Computed values

Calculations on MgSn<sub>2</sub>O<sub>5</sub> (Cmcm) with DFT (PBEsol) yield an a-axis lattice constant of 3.947 Å, a lattice constant b of 10.35 Å, a cell parameter along the c axis of 10.21 Å, a theoretical density of 5.439 g/cm³, an average nearest-neighbor distance of 2.019 Å and a shortest nearest-neighbor distance of 1.976 Å.
Calculations on ZrWSi (P-62m) with r2SCAN meta-GGA yield an a-axis lattice constant of 7.048 Å, a cell parameter along the c axis of 3.507 Å, a theoretical density of 10.01 g/cm³, an average nearest-neighbor distance of 2.635 Å and an average distance between Zr and its 11 nearest neighbours of 2.913 Å.
Calculations on I substituting for Te in trigonal Te (P3121) (1 in 27) with DFT (PBEsol) (remark: doubtful: the k-mesh, or the interpolation on it, may be too coarse) yield an a-axis lattice constant of 4.440 Å, a cell parameter along the c axis of 5.801 Å, an average distance from the impurity site to the 2 nearest atoms of 3.157 Å and a change in average atomic volume of 0.688 %.
With DFT (PBEsol), we obtain for Mg<sub>2</sub>AsH (P4/mmm) an a-axis lattice constant of 4.216 Å and a cell parameter along the c axis of 3.620 Å.
With DFT (PBEsol), we obtain for delta1-MoN an a-axis lattice constant of 2.842 Å, a cell parameter along the c axis of 2.823 Å, a theoretical density of 9.243 g/cm³, an average nearest-neighbor distance of 2.165 Å and a shortest nearest-neighbor distance of 2.165 Å. In experiments on it, a = 2.86, c = 2.8 Å (Bh (WC type)). In experiments on MoN (hexagonal), the density is 9.18 g/cm³ (theoretical density).
Calculations on a (110) film of Li2AgCd (about 9 Å thick) with DFT (PBEsol) yield an a-axis lattice constant of 4.568 Å, a lattice constant b of 6.460 Å, an average nearest-neighbor distance of 2.742 Å and an out-of-plane distance between the outermost atoms of 7.146 Å.
With DFT (PBE), we obtain for Si on the In site (Si<sub>In</sub>) in InAlPSb (Pmm2) (substituted fraction x = 1/8) an a-axis lattice constant of 4.211 Å, a lattice constant b of 4.342 Å, a cell parameter along the c axis of 6.037 Å, an average distance from the impurity site to the 4 nearest atoms of 2.495 Å and a change in average atomic volume of -1.312 %.
Calculations on F substituting for O (site 2 of 6) in MgZn5O6 (P3m1) (1 in 18) with DFT (PBEsol) yield an a-axis lattice constant of 3.263 Å, a cell parameter along the c axis of 15.71 Å, an average distance from the impurity site to the 4 nearest atoms of 2.185 Å and a change in average atomic volume of 1.790 %.
With r2SCAN meta-GGA, we obtain for In<sub>2</sub>Ga<sub>3</sub>AsSb<sub>4</sub> (Cm) an a-axis lattice constant of 14.55 Å, a lattice constant b of 4.394 Å, a cell parameter along the c axis of 10.74 Å and a conventional unit cell angle β of 119.4 deg.
With r2SCAN meta-GGA, we obtain for B substituting for Al in ScAl2N3 (Immm) (1 in 10) an a-axis lattice constant of 2.938 Å, a lattice constant b of 4.332 Å, a cell parameter along the c axis of 8.922 Å and a change in average atomic volume of 0.670 %.
Calculations on ilmenite LiNbO<sub>3</sub> with DFT (PBEsol) yield an a-axis lattice constant of 5.192 Å, a cell parameter along the c axis of 14.15 Å, a theoretical density of 4.458 g/cm³, an average nearest-neighbor distance of 1.936 Å and an average distance between Nb and its 6 nearest neighbours of 2.003 Å. Experimentally, it has a = 5.212, c = 14.356 Å (powder, Powder X-ray Rietveld refinement). Experimentally, LiNbO3 (R3c) has a density of 4.7 g/cm³ (single crystal, Li-deficient).
With DFT (PBEsol), we obtain for Al on the Si site (Al<sub>Si</sub>) (site 1 of 2) in HfSnSi<sub>2</sub>O<sub>8</sub> (I-4m2) (substituted fraction x = 1/6) an a-axis lattice constant of 6.547 Å, a cell parameter along the c axis of 6.084 Å, an average distance from the impurity site to the 4 nearest atoms of 1.747 Å and a change in average atomic volume of 1.056 %.
Calculations on Cu on the Zn site (Cu<sub>Zn</sub>) in Zn<sub>2</sub>GaAl<sub>3</sub>O<sub>8</sub> (R-3m) (substituted fraction x = 1/4) with DFT (PBEsol) yield an a-axis lattice constant of 5.738 Å, a cell parameter along the c axis of 14.29 Å, an average distance from the impurity site to the 4 nearest atoms of 1.962 Å and a change in average atomic volume of -0.084 %.
With r2SCAN meta-GGA, we obtain for ordered Na<sub>0.25</sub>Li<sub>0.75</sub>H (Pm-3m) an a-axis lattice constant of 4.273 Å.
With rVV10, we obtain for As substituting for S (next to 3 Cr) in MoCrS4 (P-6m2) (25% As) an a-axis lattice constant of 3.162 Å, a cell parameter along the c axis of 12.70 Å, an average distance from the impurity site to the 3 nearest atoms of 2.590 Å and a change in average atomic volume of 3.848 %.
Calculations on LiY<sub>3</sub>S<sub>3</sub>Se<sub>2</sub> (P-62m) with DFT (PBEsol) yield an a-axis lattice constant of 9.078 Å, a cell parameter along the c axis of 4.244 Å, a theoretical density of 2.894 g/cm³, an average nearest-neighbor distance of 2.483 Å and an average distance between Se and its 3 nearest neighbours of 2.752 Å.